DFT results

Within SevenNet-0 (machine-learned potential), Ti3TaN [Pm-3m] is found to have a lowest zone-centre optic mode frequency (negative when imaginary) of 104.9 cm^-1.
Within r2SCAN meta-GGA, N1 Ta2 Zr1 [P4/nmm, no. 129] is found to have a mass density of 12.60 g/cc, an average distance from each atom to its closest neighbor of 2.306 Å, an a-axis length of 3.323 Å, a length of lattice vector c of 11.15 Å and a mean first-shell distance at the Ta site of 2.757 Å.
ordered Sr$_{1.5}$Ca$_{0.5}$Mg [P4/mmm, no. 123] (fixed Ba$_{3}$CaMg$_{2}$ cell) was studied in SCAN, where its electronic density of states near the Fermi level (within about 0.2 eV) equals 1.011 states/eV per atom.
Within PET-OMAD-S (machine-learned potential), Ag2 K1 Na1 Se2 [P$\bar{3}$m1, no. 164] (remark: without LO-TO splitting) is found to have a highest phonon wavenumber at q = 0 (without LO–TO splitting) of 176 cm^-1.
Within DFT (PBEsol), Ba1 O6 Sr1 Zr2 [I$\bar{4}$2m, no. 121] is found to have a formation energy of -3.4 eV per atom.
Within PET-OMat-S (machine-learned potential), Al1 Mo1 Ti2 [P4/mmm, no. 123] is found to have a Hill-averaged shear modulus G$_{H}$ of 56.93 GPa, a Young's modulus (Voigt–Reuss–Hill average) of 149.1 GPa, an elastic constant C$_{11}$ of 210.4 GPa, an elastic constant C$_{12}$ of 106.4 GPa, an elastic constant C$_{13}$ of 91.80 GPa and an elastic constant C$_{33}$ of 179.1 GPa.
Within PET-OMAD-S+D3(BJ) (machine-learned potential), Al4 As4 B1 Sb1 [I$\bar{4}$m2, no. 119] is found to have an average volume per atom of 21 Å³ per atom.
Cd1 Hg5 Te6 [P3m1, no. 156] (-1.6% strain applied along the [0001] axis) was studied in r2SCAN meta-GGA, where its a-axis length equals 4.671 Å, its length of lattice vector c equals 22.39 Å, its mass density equals 7.384 g/cc, its average distance from each atom to its closest neighbor equals 2.835 Å, its shortest Te nearest-neighbour distance equals 2.828 Å and its maximum distance from Te to its first-shell neighbors equals 2.843 Å.
Within HSE03, P1 Ti1 W1 [Pmmn, no. 59] is found to have an electronic density of states near the Fermi level (within about 0.2 eV) of 0.497 states/eV per atom.
CuAgPb2N2O2 [Pm] was studied in r2SCAN meta-GGA, where its average volume per atom equals 18 Å³ per atom.
Within PET-OMat-S (machine-learned potential), As1 Br2 Sb1 Sn4 [P2/m, no. 10] is found to have a formation energy of -0.3 eV per atom.
Au1 H5 K2 [I4mm, no. 107] was studied in DFT (PBEsol), where its reciprocal of the direction-averaged inverse hole effective mass equals 1.986 m0, its Hill-averaged shear modulus G$_{H}$ equals 8.07 GPa, its Young's modulus (Voigt–Reuss–Hill average) equals 20.44 GPa, its elastic constant C$_{11}$ equals 23.97 GPa and its elastic constant C$_{12}$ equals 9.82 GPa.
Within r2SCAN meta-GGA, Ag1 Ge1 Hg1 Na1 S1 Se3 [P1, no. 1] is found to have an average volume per atom of 27 Å³ per atom.
β-Nb2N [P-31m] was studied in HSE06 hybrid DFT, where its electronic density of states near the Fermi level (within about 0.4 eV) equals 0.314 states/eV per atom.
Co1 Ru5 Ta2 [I4/mmm, no. 139] was studied in OFR2, where its formation energy equals -0.2 eV per atom.
Ti3Fe2Ni [P4/mmm] was studied in DFT-LDA, where its electronic density of states near the Fermi level (within about 0.4 eV) equals 0.929 states/eV per atom.
W3VC2Si2 [P3m1] was studied in MS0, where its average volume per atom equals 12 Å³ per atom.
Within HSE06 hybrid DFT, La2 O6 Pt1 Zn1 [R$\bar{3}$, no. 148] is found to have a formation energy of -2.3 eV per atom.
Within SG4, Mg2 Sc1 Sn1 [P4/mmm, no. 123] (+2.4% (001) biaxial strain) is found to have an average volume per atom of 22 Å³ per atom.
Ba3 Lu4 O9 [R32, no. 155] (strained +1.8% in shear between [11$\bar{2}$0] and [1$\bar{1}$00]) was studied in HSE06 hybrid DFT, where its calculated direct band gap equals 4.699 eV. As measured, unstrained Ba3 Lu4 O9 (R3) has a band gap of 5.64 eV (powder, diffuse reflectance).
Within MACE-MPA-0 (machine-learned potential), As2 Co1 La1 Ru1 [I$\bar{4}$m2, no. 119] is found to have an average volume per atom of 19 Å³ per atom.
Within DFT (PBEsol), As4 Bi1 Ga5 [Imm2, no. 44] is found to have an average volume per atom of 24 Å³ per atom.
Al3 Co4 La1 [R$\bar{3}$m, no. 166] was studied in DFT-LDA, where its calculated band gap equals 0.0 eV.
Al5SbAs4 [Immm] was studied in SevenNet-0 (machine-learned potential), where its Hill-averaged shear modulus G$_{H}$ equals 31.14 GPa, its Young's modulus (Voigt–Reuss–Hill average) equals 81.51 GPa, its Hill-averaged Poisson ratio equals 0.309, its isotropic aggregate V$_{P}$ equals 4.897 km s⁻¹, its polycrystalline transverse sound velocity equals 2.576 km s⁻¹ and its Debye temperature Θ$_{D}$ from the average sound velocity equals 317.6 K.